- Ga₃B₃N₄P₂ in P3m1, at 6 GPa: rev-vdW-DF2 lattice constant a 2.774 Å, lattice constant c 19.52 Å, density 4.590 g/cm³, mean distance to the nearest neighbour 1.870 Å, shortest distance from N to its first shell of neighbours 1.602 Å, longest distance from N to its first shell of neighbours 1.880 Å
- Sc₂InN₃ (scandium indium nitride) in P3̄m1, -2% uniaxial strain along [0001]: GW (G0W0 from PBE) calculated band gap 2.1 eV
- Al3InN4 in Cm, -1.5% uniaxial strain along [010]: DFT (LDA) calculated band gap 2.2 eV
- ordered In₀.₅Al₀.₅P in P4̄m2: MS2 mean electron mass 0.31 m_e
- NbSbO₅ in Cc, -2.4% biaxial strain in the (001) plane: DFT (PBE) lattice constant a 12.77 Å, lattice constant b 4.764 Å, lattice constant c 5.606 Å, density 5.887 g/cm³, mean distance to the nearest neighbour 1.918 Å, shortest distance from Sb to its first shell of neighbours 1.948 Å
- YB₆ (yttrium boride) in Pm3̄m: DFT (LDA) energy of formation -0.4 eV/atom
- fluorite-type SiO2 in Fm-3m: non-SCC DFTB (tight binding) energy relative to the Ima2 structure 1594 meV/atom
- InBP2 in P-3m1: PBE+D3(BJ) energy of formation 0.0 eV/atom
- SrBeTiPb2 in P4/nmm, -1.5% biaxial strain in the (001) plane: DFT (PBEsol) (remark: doubtful) density of states within about 0.2 eV of the Fermi level 0.599 states/eV per atom, largest spin moment on one atom 0.853 μB
- TaMoN (tantalum molybdenum nitride) in P4/nmm, -1.5% biaxial strain in the (110) plane: DFT (r2SCAN) density of states within about 0.2 eV of the Fermi level 0.244 states/eV per atom, energy relative to the unstrained cell 12.74 meV/atom, mean in-plane stress, positive in tension -11.06 GPa
- ordered Mg₀.₁₂₅Zn₀.₈₇₅Te in Pm, +2.4% uniaxial strain along [100]: HSE06@PBE calculated band gap 2.1 eV
- CoNiO₂ (cobalt nickel oxide) in R3̄m, +2.4% biaxial strain in the (11-20) plane, other dimensions held: DFT (PBEsol) density of states within about 0.2 eV of the Fermi level 0.705 states/eV per atom, mean Fermi velocity 1.277 10⁵ m/s, spin polarisation near the Fermi level -96.91 %, largest spin moment on one atom 2.392 μB
- ordered CoGa₀.₅Al₀.₅ in P4/mmm, +3% uniaxial strain along [110]: DFT (r2SCAN) density of states within about 0.2 eV of the Fermi level 0.487 states/eV per atom, mean Fermi velocity 2.370 10⁵ m/s
- Al₂MoO₆ (aluminum molybdenum oxide) in P3̄1m: DFT (PBEsol) volume 9 Å³/atom
- NiAs-type MnSb, spins alternating (10-10) planes: DFT (PBE) density of states within about 0.4 eV of the Fermi level 0.766 states/eV per atom, largest spin moment on one atom 2.802 μB, energy relative to the ferromagnetic start 49.45 meV per Mn atom; vs measured: MnSb (P63/mmc): ordered moment = 3.3 μB (powder, for Mn, 293 K, form factor extrapolated to H = 0, neutron diffraction)
- WTiNb₂O₈ (tungsten titanium niobium oxide) in Pm, -1% uniaxial strain along [001]: DFT (PBEsol) density of states within about 0.4 eV of the Fermi level 0.475 states/eV per atom, energy relative to the unstrained cell 0.535 meV/atom, uniaxial stress, positive in tension -1.396 GPa
- SrMgCl₄ (strontium magnesium chloride) in R3̄m: PET-MAD-S 1.6 (machine-learned potential) energy of formation -2.3 eV/atom
- Pb₂Ga₂Te₅ (lead gallium telluride) in Cm: DFT (PBEsol) mean distance from the Ga site to its 6 nearest neighbours 3.015 Å
- RuCoPdSi₆ (ruthenium cobalt palladium silicide) in I4mm: DFT (PBE) energy of formation -0.3 eV/atom
- Fe₂PdNi intermetallic in P4/mmm: DFT (PBEsol) volume 12 Å³/atom
- alumotantite (AlTaO₄), +1% biaxial strain in the (001) plane: DFT (PBEsol) volume 10 Å³/atom; vs measured: unstrained AlTaO4 (Pbcn): volume = 10.06 Å³/atom (diffraction)
- ordered Hg₀.₅Zn₀.₅S₀.₅Te₀.₅ in P3m1, +0.75% biaxial strain in the (0001) plane: PET-OMat-S (machine-learned potential) energy relative to the unstrained cell 0.919 meV/atom, mean in-plane stress, positive in tension 0.663 GPa
- CoPdF4 in Cmmm: PBEsol+U (remark: doubtful: the run may have ended in a false, metastable or unconverged electronic or spin state) net moment 0.5 μB/atom
- TaWGe₂Si₂ in Amm2: DFT (PBE) energy of formation -0.2 eV/atom
- GeZnO2 in Cmmm: hybrid DFT (HSE06) calculated band gap 1.4 eV
- ordered WSe₁.₇₅S₀.₂₅, two-dimensional structure: PBE0@PBE (remark: doubtful) ionization energy 5.6 eV
- MoVTe₄ (molybdenum vanadium telluride) in P6̄m2: DFT (PBE) net moment 0.2 μB/atom
- Cu₂WS₂Se₂, two-dimensional structure, -0.8% biaxial strain in its plane: DFT (LDA) (remark: doubtful) ionization energy 5.8 eV
- In₂Pb intermetallic in Fm3̄m, on the lattice of Mg2Pb: DFT (PBEsol) (remark: doubtful) density of states within about 0.2 eV of the Fermi level 0.220 states/eV per atom
- K2AuPCl6 in Fm-3m: DFT (PBE) volume 27 Å³/atom
- Cd₆SSe₄Te in P3m1: MACE-MPA-0 (machine-learned potential) shear modulus (Hill average) 13.44 GPa, Young's modulus (Hill average) 36.20 GPa, elastic constant C11 57.55 GPa, elastic constant C12 32.76 GPa, elastic constant C13 26.08 GPa, elastic constant C33 69.13 GPa
- CdSe (cadmium selenide), two-dimensional structure: DFT (PBEsol) lowest optical phonon at the zone centre (negative if imaginary) 50.85 cm⁻¹